compound & symmetry & system & functional & remark & result & experimental value \\
\hline
wolframite-type MnMoO4 & - & -2.25% (001) biaxial strain, out-of-plane dimension fixed & LC-ωPBE & - & net magnetization 0.83 μB/atom & - \\
BaAuGa2 & Cmcm & - & hybrid DFT (HSE06) & without LO-TO splitting & maximum zone-center phonon frequency (no LO-TO splitting) 172 cm⁻¹ & - \\
trigonal TaW3SSe7 & P3m1 & ε = -1.5% along [11-20], all other strain components zero & r2SCAN+D3(BJ) & - & average nearest-neighbor distance 2.517 Å; minimum first-shell distance around Ta 2.556 Å; longest Ta bond length in the first coordination shell 2.567 Å & - \\
hexagonal YAgAl & P-62m & - & DFT (r2SCAN) & - & calculated band gap 0.00 eV & - \\
orthorhombic Ti3Ga5 & Pmmm & - & DFT (r2SCAN) & - & lattice parameter along the a axis 3.836 Å; b 3.996 Å; lattice parameter c 8.082 Å; density 6.598 g/cm3; average nearest-neighbor distance 2.699 Å & - \\
CrNb9 & P4/mmm & - & SevenNet-l3i5 (machine-learned potential) & - & E_f 0.04 eV/atom & - \\
rhombohedral MgNiC2O6 & R-3 & - & BLYP & - & V/N 9.7 Å³ per atom & - \\
rhombohedral Sr3V2O8 & R-3m & (0001) in-plane biaxial strain of -1.5% & hybrid DFT (HSE06) & - & V/N 13.9 Å³ per atom & unstrained Sr3V2O8 (R-3m): volume 14.10 Å³/atom (diffraction) \\
trigonal Pb4Zn2S3Te3 & P3m1 & under 3 GPa & r2SCANh & - & calculated band gap 1.06 eV & - \\
PbTi2RuO6 & Fm-3m & at 8 GPa & WC & - & DOS near E_F (about ±0.2 eV) 0.367 states/eV per atom; spin polarization near the Fermi level -100 %; maximum spin magnetic moment on a single atom 3.321 μB & - \\
trigonal Co8PtIr & P3m1 & - & DFT (PBEsol) & - & calculated band gap 0.00 eV & - \\
monoclinic BaTi2GaO6 & Cm & - & PBEsol+DMFT & - & largest lasting magnetic moment of any d shell in the paramagnetic regime 0.982 μB; max. d-shell μ_inst 1.388 μB & - \\
trigonal InSbS3 & P3m1 & - & r2SCAN+D3(BJ) & - & density 4.725 g/cm3; average nearest-neighbor distance 2.627 Å; lattice parameter along the a axis 3.852 Å; lattice parameter c 9.104 Å; S-site bond distance averaged over the first neighbor shell 2.713 Å & - \\
MgIn2SeSTe2 & P1 & P1 order with 67% unlike pairs & hybrid DFT (HSE06) & - & lattice parameter along the a axis 6.062 Å; b 6.212 Å; lattice parameter c 7.289 Å; density 4.617 g/cm3; average nearest-neighbor distance 2.588 Å & - \\
hexagonal VTi2C2 & P6_3/mmc & - & DFT (PBEsol) & - & V/N 11.4 Å³ per atom & - \\
triclinic La4PdPt3Si4 & P1 & Cm site ordering & DFT (r2SCAN) & - & V/N 22.3 Å³ per atom & - \\
tetragonal FeCo5Li2 & I4/mmm & uniaxial [100] strain of -0.8% & DFT (PBEsol) & - & lattice parameter c 10.99 Å; density 7.031 g/cm3; average nearest-neighbor distance 2.392 Å; minimum first-shell distance around Fe 2.383 Å; longest Fe bond length in the first coordination shell 2.392 Å; average transverse strain 0.304 % & - \\
hexagonal Ti5Ta & P-62m & - & RPA@r2SCAN & - & E_f 0.06 eV/atom & - \\
rhombohedral ordered Sn0.6Ge0.1Si0.3 & R3m & +3% (0001) biaxial strain, out-of-plane dimension fixed & TPSS & doubtful: the k-mesh, or the interpolation on it, may be too coarse & DOS near E_F (about ±0.2 eV) 0.084 states/eV per atom & - \\
V2Mn3CoPb2 & R3m & - & HSE12s & doubtful & calculated band gap 0.77 eV & - \\
tetragonal ordered Hg0.2Zn0.8S & I-4 & - & DFT (r2SCAN) & - & E_f -0.82 eV/atom & - \\
rhombohedral Sr2ZrPbO6 & R3 & - & QSGW & - & calculated min. direct gap 5.391 eV & - \\
cubic Cr3Sn & Pm-3n & - & BEEF-vdW & - & polycrystalline Poisson's ratio ν (Hill average) 0.299; longitudinal sound velocity v_l (polycrystalline) 6.194 km/s; polycrystalline shear wave velocity 3.317 km/s; elastic Debye temperature θ_D 459.9 K & - \\
Au6Al & R-3 & at 15 GPa & DFT (r2SCAN) & - & lattice parameter along the a axis 11.67 Å; lattice parameter c 2.836 Å; density 18.01 g/cm3; average nearest-neighbor distance 2.581 Å; minimum first-shell distance around Au 2.581 Å; longest Au bond length in the first coordination shell 2.911 Å & - \\
orthorhombic Cs2Cu2ZrTe4 & C222 & - & rSCAN & doubtful: it includes the strain energy of another functional's geometry & E_f -0.84 eV/atom & - \\
rhombohedral ordered In0.6Al0.4P & R3m & -3% (11-20) biaxial strain, out-of-plane dimension fixed & DFT (PBEsol) & - & conduction-band effective mass 0.38 m_e & - \\
tetragonal Pb4SnSe3Te2 & I4mm & (001) in-plane biaxial strain of -1% & hybrid DFT (HSE06) & - & lattice parameter along the a axis 4.408 Å; lattice parameter c 31.64 Å; density 7.777 g/cm3; average nearest-neighbor distance 2.998 Å; minimum first-shell distance around Pb 2.951 Å; longest Pb bond length in the first coordination shell 3.545 Å & - \\
tetragonal Ni8Cd & I4/mmm & - & MACE-MPA-0 (machine-learned potential) & - & bulk modulus B 172 GPa & - \\
tetragonal VNi5Cu2 & I4/mmm & (001) in-plane biaxial strain of +2.4% & DFT (r2SCAN) & - & V/N 11.1 Å³ per atom & - \\
antiperovskite Ba3SnO & Pm-3m & (001) in-plane biaxial strain of +1.5% & DFT (r2SCAN) & - & strain energy 3.374 meV/atom; mean in-plane stress (negative in compression) 1.107 GPa & - \\
Cu5Sn & Cmmm & at 12 GPa & DFT (PBEsol) & - & DOS near E_F (about ±0.2 eV) 0.272 states/eV per atom & - \\
monoclinic C5FeS5 & C2/c & under 2 GPa & r2SCAN+rVV10 & - & calculated min. direct gap 1.963 eV & - \\